hexagonal Hf$_5$GaSn$_3$ (P6$_3$/mcm, no. 193), -1.5% uniaxial deformation along [1-100] by PBEsol → average transverse strain 0.371 %
monoclinic Hf$_2$TiN$_3$ (C2/m, no. 12), +3.6% uniaxial deformation along [001] by PET-OMAD-S (machine-learned potential) → strain energy 14.41 meV/atom, axial stress under uniaxial loading (tensile positive) 11.60 GPa
tetragonal HfTa$_2$Nb$_2$N$_5$ (I4mm, no. 107), (001) plane strained biaxially by +1.5% by SevenNet-0 (machine-learned potential) → volume per atom 11.3 Å3/atom
monoclinic ordered CoIrGe$_{0.5}$Si$_{1.5}$ (Pm, no. 6), keeping the Co$_2$Ni$_2$GeSi$_3$ lattice by LAK → D(E) averaged from about 0.2 eV below to about 0.2 eV above E$_F$ 0.436 states/eV per atom
trigonal BAlAsSb (P3m1, no. 156) by LDA → E$_{form}$ 0.33 eV per atom
delta3-molybdenum mononitride, (0001) plane strained biaxially by -1.2% by PBE → lattice parameter a 5.684 Å, cell parameter along the c axis 5.701 Å, mass density 9.157 g/cm3, mean nearest-neighbor separation 2.143 Å, shortest Mo–X distance (X in the first shell) 2.125 Å, maximum first-shell Mo–neighbour separation r$_{max}$ 2.222 Å; vs experimental value: unstrained MoN (P63mc): a = 5.737, c = 5.619 Å (powder, neutron diffraction); unstrained MoN (phase not stated): density = 9180 kg/m³
trigonal MgZn$_2$O$_3$ (P-3m1, no. 164), P = 6 GPa by PBE+D4 → volume per atom 9.4 Å3/atom
ordered BiSbSe$_{0.5}$TeS$_{1.5}$, nanosheet by PBE0@PBE → ionization energy 5.90 eV
cubic lead metasilicate (Pm-3m, no. 221), (111) plane strained biaxially by -1.6% by PBE (remark: without LO-TO splitting) → maximum zone-center phonon frequency (no LO-TO splitting) 573 cm-1
aluminum antimonide, (111) plane strained biaxially by +3% by PBEsol → lattice parameter a 6.260 Å, mass density 4.033 g/cm3, mean nearest-neighbor separation 2.676 Å, shortest Sb–X distance (X in the first shell) 2.676 Å, maximum first-shell Sb–neighbour separation r$_{max}$ 2.723 Å, (111) out-of-plane strain -1.618 %; vs experimental value: unstrained AlSb (cubic, F-43m): density = 4.26 g/cm³ (298 K); unstrained AlSb (sphalerite, F-43m): a = 6.136 Å (298 K)
monoclinic ScTaPb$_2$Ge$_2$ (C2, no. 5), (100) plane strained biaxially by +3% by PBE → maximum first-shell Ge–neighbour separation r$_{max}$ 3.074 Å, (100) out-of-plane strain -1.964 %
CuPt-ordered In$_{0.5}$Ga$_{0.5}$As (R3m, no. 160) by PBEsol → mass density 5.455 g/cm3, mean nearest-neighbor separation 2.500 Å, lattice parameter a 4.155 Å, cell parameter along the c axis 20.43 Å, shortest distance between gallium and a neighbouring atom 2.448 Å